Simulation summary

CeRhAs (Pnma) was studied in DFT-PBE, where its aggregate shear modulus equals 31.1 GPa, its isotropic Young's modulus equals 84.7 GPa, its polycrystalline Poisson's ratio ν equals 0.363, its elastic constant C$_{11}$ equals 103 GPa, its elastic constant C$_{12}$ equals 59.2 GPa and its elastic constant C$_{13}$ equals 78.1 GPa.

β-pyrochlore KOs$_{2}$O$_{6}$ was studied in RPBE, where its formation enthalpy equals -1.08 eV/atom.

LaVI$_{5}$O$_{16}$ (P2$_{1}$/c) was studied in SCAN, where its cell volume per atom equals 15.3 A^3/atom. In the lab, it shows a volume of 15.52 Å³/atom (293 K, diffraction).

Within r²SCAN+rVV10, corrected for spin-orbit coupling, Heusler Ru$_{2}$TiSn (Fm$\bar{3}$m) is found to have a calculated band-gap energy of 0.14 eV.

Within RPA, Hf$_{2}$Au (I4/mmm) (at the r2SCAN geometry) is found to have a formation enthalpy of -0.43 eV/atom.

langasite-type Ca$_{3}$Ga$_{3}$TaSi$_{2}$O$_{14}$ was studied in LAK, where its elastic constant C$_{33}$ equals 225 GPa, its elastic constant C$_{44}$ equals 24.8 GPa and its elastic constant C$_{66}$ equals 39.7 GPa. When it is measured, the C33 is 218.3 GPa (4.2 K, ultrasonic pulse-echo), the C44 is 41.5 GPa (impedance and pulse-echo) and the C66 is 44.2 GPa (langasite type, single crystal, 298 K, resonance-antiresonance).

Ba$_{4}$Ge$_{3}$S$_{9}$Cl$_{2}$ (P6$_{3}$) was studied in DFT-PBEsol, where its formation enthalpy equals -1.43 eV/atom.

kesterite Cu$_{2}$ZnSnS$_{4}$ was studied in vdW-DF2, where its cell volume per atom equals 22.4 A^3/atom. In the lab, it shows a volume of 20.02 Å³/atom (293 K, diffraction).

TiS$_{3}$ (P2$_{1}$/m) was studied in r²SCAN0, where its a equals 5.018 Å, its cell length b equals 3.397 Å, its cell length c equals 9.031 Å and its lattice angle β equals 97.60 °. As measured, it has a = 4.973, b = 3.405, c = 8.815 Å (powder XRD at room temperature, on the paper's own axes).

Fe$_{2}$GeO$_{4}$ (Fd$\bar{3}$m) was studied in vdW-DF2, where its cell volume per atom equals 11.5 A^3/atom. Experimentally, Fe2GeO4 (Fd-3m) has a volume of 10.63 Å³/atom (diffraction).

Hg$_{7}$InS$_{6}$Cl$_{5}$ (P$\bar{1}$) was studied in optB86b-vdW, where its a equals 7.469 Å, its cell length b equals 10.463 Å, its cell length c equals 13.817 Å, its angle between the b and c axes equals 109.02 °, its lattice angle β equals 105.38 ° and its γ equals 93.32 °.

Within DFT-r2SCAN, Li$_{3}$BO$_{3}$ (P2$_{1}$/c) is found to have a cohesion energy of 5.20 eV/atom.

Within DFT-PBEsol, pyrite-type NiS$_{2}$ (Pa$\bar{3}$) is found to have a cell volume per atom of 14.0 A^3/atom. Experimentally, it has a volume of 15.33 Å³/atom (diffraction).

Tb$_{3}$Fe$_{5}$O$_{12}$ (Ia$\bar{3}$d) was studied in PBE0, where its cell volume per atom equals 11.9 A^3/atom. Experiment gives it a volume of 12.02 Å³/atom (diffraction).

EuRu4Sb12 (Im-3) was studied in DFT-HSE06, where its Debye temperature equals 287 K. In experiments on it, the Debye temperature is 262 K (filled skutterudite, single crystal, calorimetric, fitted together with an Einstein mode).

alpha-SnS (Pnma) was studied in revPBE+D3 (remark: of the electrons alone, at long wavelengths), where its refraction index equals 4.26 and its optical anisotropy Δn equals 0.473. Measurements on SnS (Pnma) find a refractive index of 3.6 (single crystal, doped, infrared reflectivity).